Simulation summary

## Cd2Hg2STe3 (space group P3m1)
Stillinger-Weber (force field) results
c44: 17.00 GPa
Poisson's ratio (Voigt–Reuss–Hill average): 0.323
polycrystalline P-wave velocity: 3.250 km s⁻¹
shear sound speed (polycrystalline): 1.664 km s⁻¹
Debye temperature from elastic constants: 175.9 K

## HfNb6C2N5 (space group Imm2)
r²SCAN+D3(BJ) results
atomic volume: 11 Å^3/atom

## LuSeO3F (space group P-1), -1.5% (001) biaxial strain
r2SCAN results
CBM effective mass: 1.87 m_0

## SrPd2In (space group P63/mmc)
SevenNet-l3i5 (machine-learned potential) results
G_Hill: 19.79 GPa
Hill-averaged Young's modulus: 52.38 GPa
c11: 102.7 GPa
c12: 58.66 GPa
c13: 25.87 GPa
c33: 56.29 GPa

## MnAu5 (space group Pmmn), ferromagnetic
r2SCAN results
density of states N(E) averaged over approximately EF ± 0.4 eV: 0.306 states/eV per atom
spin polarization near the Fermi level: -20.88 %
maximum atom-resolved spin moment: 4.277 μB

## SrZrSb (space group I4/mmm), +1.2% (001) biaxial strain
MACE-MPA-0 (machine-learned potential) results
strain energy Es: 2.423 meV/atom
average of the two in-plane principal stresses (tension taken as positive): 1.084 GPa

## BiAsTe3 (space group C2/m)
B3PW91 results
calculated minimum direct energy gap: 0.887 eV

## 4H-SnS2 (space group P63mc)
r²SCAN+D3(BJ) results
atomic volume: 23 Å^3/atom

## C4H8N2O2Se (space group P-1), -1% (010) biaxial strain
PBEsol+D3(BJ) results
remark: doubtful: the cell may not be fully relaxed
hole conductivity effective mass (directional harmonic mean): 3.734 m_0

## Ba2YInAg2S2Se4 (space group C2/m), uniaxial strain ∥ [100]: -0.75%
vdW-DF2 results
calculated minimum direct energy gap: 0.516 eV

## zinc blende CoN, +1% (110) biaxial strain
r2SCAN results
calculated band-gap energy: 0.0 eV

## ScPt6Ga (space group P4/mmm)
PBEsol results
c33: 324.8 GPa
c44: 111.0 GPa
Poisson's ratio (Voigt–Reuss–Hill average): 0.334
polycrystalline P-wave velocity: 4.487 km s⁻¹
shear sound speed (polycrystalline): 2.243 km s⁻¹
Debye temperature from elastic constants: 303.2 K

## CdSiCl6 (space group R-3)
HSE06 results
atomic volume: 23 Å^3/atom

## NaGaW2O8 (space group P-3m1)
r²SCAN+rVV10 results
calculated minimum direct energy gap: 5.060 eV

## TiCoSi (space group Pnma), uniaxial strain ∥ [100]: +1%
r2SCAN results
unit-cell parameter a: 6.160 Å
cell length b: 3.683 Å
c-axis length: 6.805 Å
density: 5.802 g/cm³
mean NN distance: 2.381 Å
d_min(Ti–first shell): 2.609 Å
experimental value: TiCoSi (Pnma): a = 6.1 Å (powder, Guinier X-ray diffraction, on the paper's own axes)

## Zn3InAlSe6 (space group R3), +1.5% biaxial strain in the (0001) plane
LDA results
calculated minimum direct energy gap: 1.019 eV